Simulation summary

When Br4Ca2CdI2 [C2/m] is calculated with SevenNet-l3i5+D3(BJ) (machine-learned potential), the bulk modulus is 15 GPa.
We ran BLYP on hcp In [P6_3/mmc] and found that its density of states N(E) averaged over approximately EF ± 0.2 eV is 0.495 states/eV per atom and its average vF is 10.96 10⁵ m/s.
We ran HSE06 hybrid DFT on magnesium cadmium telluride (MgCd2Te3) [Cmc2_1] and found that its calculated lowest direct band-gap energy E_dir is 2.142 eV.
We ran r2SCAN meta-GGA on the Lu-Cu-Sn compound LuCuSn [P6_3mc] and found that its a-axis length is 4.457 Å, its lattice parameter c is 7.114 Å, its crystal density is 9.692 g/cm3 and its ⟨dNN⟩ is 2.727 Å. In the lab, LuCuSn (P63mc) shows a = 4.464, c = 7.09 Å (powder and single-crystal XRD).
We ran HSE06 hybrid DFT on GeSnTe [P4/nmm] and found that its cell volume per atom is 27 Å3/atom.
We ran r²SCAN+D3(BJ)-ATM on magnesium mercury zinc telluride (MgHg2Zn3Te6) [P3m1] and found that its cell volume per atom is 31 Å3/atom.
When the Ca-Cu-Sn compound CaCu2Sn2 [C2/m] is calculated with r2SCAN meta-GGA, the wavenumber of the lowest-lying optical phonon at the Brillouin zone centre (negative if imaginary) is 96.37 cm^-1.
We ran PET-OMAD-S (machine-learned potential) on the Mo-Rh-Ni compound Mo2RhNi [Pmmm] (remark: without LO-TO splitting) and found that its highest-frequency Γ mode without LO–TO splitting is 237 cm^-1.
We ran GGA-PBEsol on MgAg2GeS4 [I-4] (remark: without LO-TO splitting) and found that its highest-frequency Γ mode without LO–TO splitting is 368 cm^-1.
When HgSTe4Zn4 [R3m] is calculated with MACE-MPA-0 (machine-learned potential), the C44 is 16.50 GPa, the Poisson's ratio (Voigt–Reuss–Hill average) is 0.321, the vL (polycrystal) is 3.469 km/s, the isotropic aggregate VS is 1.782 km/s and the ΘD (elastic) is 192.9 K.
We ran HSE06 hybrid DFT on AgCuHgSnTe4 [I-4] (at 2 GPa) and found that its calculated VBM–CBM gap is 0.4 eV.
We ran SevenNet-0 (machine-learned potential) on Mg4CuAg2 [R-3m] and found that its polycrystalline shear modulus in the Voigt-Reuss-Hill approximation is 14.42 GPa, its aggregate Young's modulus Y (VRH) is 39.37 GPa, its C11 is 75.46 GPa, its C12 is 43.08 GPa, its C13 is 31.67 GPa and its C33 is 75.76 GPa.
When AsO2Sc2 [I4/mmm] is calculated with PBEsol+SOC, the density of states N(E) averaged over approximately EF ± 0.2 eV is 0.130 states/eV per atom.
We ran DD-RSH-CAM+SOC on Ge2Mg3O8Zn [R-3m] and found that its calculated VBM–CBM gap is 6.5 eV.
We ran GLLB-SC on zinc blende CdSe (+3% [111] uniaxial strain) and found that its calculated VBM–CBM gap is 1.3 eV. When unstrained CdSe (zincblende, F-43m) is measured, the band gap is 1.7 eV (300 K).
When Ga4S4TeSe [Imm2] is calculated with mBJ (remark: doubtful), the directional harmonic mean hole mass ⟨1/mh*⟩⁻¹ is 2.843 m₀.
We ran r2SCAN meta-GGA on mercury aluminum gallium selenide (Hg2AlGa3Se4) [Cm] and found that its formation enthalpy is -0.6 eV/atom.
When Al2AsIn2Sb3 [P-4m2] is calculated with GGA-PBEsol, the bulk modulus is 51 GPa.
We ran r2SCAN meta-GGA on the Hf-Nb-Mn compound HfNb2Mn3 [P4/mmm] and found that its wavenumber of the lowest-lying optical phonon at the Brillouin zone centre (negative if imaginary) is 80.23 cm^-1.
We ran r²SCAN+D3(BJ) on Cs2NaGaH6 [Fm-3m] and found that its formation enthalpy is -0.3 eV/atom.
When ordered KBr0.25Cl0.75 [Imm2] is calculated with GGA-PBEsol, the vL (polycrystal) is 3.175 km/s, the isotropic aggregate VS is 1.422 km/s and the ΘD (elastic) is 140.7 K.
We ran HSE06 hybrid DFT on MgCd2ZnTe4 [Cm] and found that its mean separation ⟨d⟩ between cadmium and its 4 closest neighbors is 2.831 Å and its mean separation ⟨d⟩ between magnesium and its 4 closest neighbors is 2.789 Å.
We ran CAM-B3LYP on ordered Na0.5K0.5F [R-3m] and found that its calculated lowest direct band-gap energy E_dir is 11.29 eV.
When calcium magnesium telluride (CaMg3Te4) [Pm-3m] is calculated with B1WC (remark: doubtful: it includes the strain energy of another functional's geometry), the enthalpy of mixing ΔH_mix from the Fm-3m end members CaTe and MgTe is 42.00 meV atom⁻¹.